We ran EAM (force field) on TiWCu2 (P4mm) (remark: doubtful: it relaxed to a cell whose proportions differ from the given one's by over 8%) and found that its shear modulus (VRH average) is 64.69 GPa, its modulus of elasticity (Hill average) is 170.7 GPa, its single-crystal elastic constant C11 is 221.3 GPa, its single-crystal elastic constant C12 is 141.3 GPa, its single-crystal elastic constant C13 is 131.4 GPa and its single-crystal elastic constant C33 is 181.2 GPa.

When L12 PtNi3 (Pm-3m) is calculated with EAM (force field), the shear modulus (VRH average) is 70.13 GPa, the modulus of elasticity (Hill average) is 189.4 GPa, the single-crystal elastic constant C11 is 263.0 GPa, the single-crystal elastic constant C12 is 185.1 GPa, the single-crystal elastic constant C44 is 103.9 GPa and the Poisson's ratio (Hill) is 0.350.

We ran PET-MAD-S 1.6 (machine-learned potential) on Li4AgI5 (I4/mmm) and found that its shear modulus (VRH average) is 15.12 GPa, its modulus of elasticity (Hill average) is 37.78 GPa, its single-crystal elastic constant C11 is 45.82 GPa, its single-crystal elastic constant C12 is 13.91 GPa, its single-crystal elastic constant C13 is 15.80 GPa and its single-crystal elastic constant C33 is 43.36 GPa.

We ran PET-OMAD-S (machine-learned potential) on YAl2GaN4 (I4/mmm) and found that its shear modulus (VRH average) is 56.86 GPa, its modulus of elasticity (Hill average) is 155.3 GPa, its single-crystal elastic constant C11 is 301.4 GPa, its single-crystal elastic constant C12 is 79.62 GPa, its single-crystal elastic constant C13 is 139.9 GPa and its single-crystal elastic constant C33 is 477.8 GPa.

When Ge7Si3 (Imm2) is calculated with SevenNet-l3i5 (machine-learned potential), the shear modulus (VRH average) is 35.14 GPa, the modulus of elasticity (Hill average) is 91.10 GPa, the Poisson's ratio (Hill) is 0.296, the Vickers hardness predicted by an empirical model is 5.306 GPa, the longitudinal wave velocity of the polycrystalline aggregate is 5.280 km s⁻¹ and the transverse sound velocity vt of the polycrystalline aggregate is 2.841 km s⁻¹.

In the lab, NaBr (Fm-3m) shows a shear modulus of 11.6 GPa, a Young's modulus of 29 GPa, a Poisson's ratio of 0.26 (cubic, polycrystal, 293 K), a longitudinal speed of sound of 3.33 km/s (NaCl structure, polycrystal, derived from elastic constants and density, VRH average) and a transverse speed of sound of 1.89 km/s (at 298 K). We ran GGA-PBE on rock-salt NaBr (Fm-3m) and found that its shear modulus (VRH average) is 11.15 GPa, its modulus of elasticity (Hill average) is 28.05 GPa, its E − E(CsCl-type) is -151.0 meV/atom, its Poisson's ratio (Hill) is 0.258, its longitudinal wave velocity of the polycrystalline aggregate is 3.317 km s⁻¹ and its transverse sound velocity vt of the polycrystalline aggregate is 1.894 km s⁻¹.

When W6PtAl (P-4m2) is calculated with EAM (force field), the shear modulus (VRH average) is 126.2 GPa, the modulus of elasticity (Hill average) is 329.7 GPa, the single-crystal elastic constant C11 is 512.1 GPa, the single-crystal elastic constant C12 is 169.0 GPa, the single-crystal elastic constant C13 is 169.6 GPa and the single-crystal elastic constant C33 is 513.3 GPa.

We ran MACE-MPA-0 (machine-learned potential) on TaCo2Al (P4/mmm) and found that its shear modulus (VRH average) is 68.89 GPa, its modulus of elasticity (Hill average) is 186.0 GPa, its single-crystal elastic constant C11 is 293.6 GPa, its single-crystal elastic constant C12 is 140.5 GPa, its single-crystal elastic constant C13 is 183.7 GPa and its single-crystal elastic constant C33 is 258.6 GPa.

When AlGaO3 (R3c) is calculated with GGA-PBEsol, the shear modulus (VRH average) is 122.9 GPa, the modulus of elasticity (Hill average) is 312.8 GPa, the single-crystal elastic constant C11 is 425.9 GPa, the single-crystal elastic constant C12 is 168.2 GPa and the single-crystal elastic constant C13 is 122.7 GPa.

We ran MACE-MPA-0+D3(BJ) (machine-learned potential) on Ag2ScAlO4 (P-6m2) and found that its shear modulus (VRH average) is 55.55 GPa, its modulus of elasticity (Hill average) is 147.8 GPa, its single-crystal elastic constant C11 is 231.8 GPa, its single-crystal elastic constant C12 is 84.37 GPa, its single-crystal elastic constant C13 is 78.39 GPa and its single-crystal elastic constant C33 is 394.3 GPa.

We ran EAM (force field) on NiAg (R-3m) and found that its shear modulus (VRH average) is 37.02 GPa, its modulus of elasticity (Hill average) is 101.2 GPa, its single-crystal elastic constant C11 is 189.7 GPa, its single-crystal elastic constant C12 is 100.7 GPa, its single-crystal elastic constant C13 is 90.71 GPa and its single-crystal elastic constant C33 is 200.2 GPa.

We ran MACE-MPA-0 (machine-learned potential) on Be4ReGa (F-43m) and found that its shear modulus (VRH average) is 74.26 GPa, its modulus of elasticity (Hill average) is 201.2 GPa, its single-crystal elastic constant C11 is 326.1 GPa, its single-crystal elastic constant C12 is 183.4 GPa and its single-crystal elastic constant C44 is 76.29 GPa.

We ran LDA on rock-salt CdO and found that its shear modulus (VRH average) is 51.39 GPa, its modulus of elasticity (Hill average) is 139.7 GPa, its single-crystal elastic constant C11 is 241.0 GPa, its single-crystal elastic constant C12 is 126.8 GPa, its single-crystal elastic constant C44 is 47.90 GPa and its Poisson's ratio (Hill) is 0.359.

When BaCl2 (P-62m) is calculated with GGA-PBEsol, the shear modulus (VRH average) is 15.65 GPa, the modulus of elasticity (Hill average) is 41.29 GPa, the single-crystal elastic constant C11 is 60.07 GPa, the single-crystal elastic constant C12 is 32.29 GPa and the single-crystal elastic constant C13 is 26.30 GPa.

We ran PET-OMAD-S (machine-learned potential) on Si7C4Ge3 (Cm) and found that its shear modulus (VRH average) is 78.79 GPa, its modulus of elasticity (Hill average) is 197.3 GPa, its Poisson's ratio (Hill) is 0.252, its longitudinal wave velocity of the polycrystalline aggregate is 7.791 km s⁻¹, its transverse sound velocity vt of the polycrystalline aggregate is 4.487 km s⁻¹ and its θD from elastic constants is 615.2 K.

When Sn2LaTaO6 (C2/m) is calculated with SevenNet-l3i5+D3(BJ) (machine-learned potential), the shear modulus (VRH average) is 42.44 GPa, the modulus of elasticity (Hill average) is 110.2 GPa, the Poisson's ratio (Hill) is 0.299, the longitudinal wave velocity of the polycrystalline aggregate is 4.608 km s⁻¹, the transverse sound velocity vt of the polycrystalline aggregate is 2.468 km s⁻¹ and the θD from elastic constants is 328.6 K.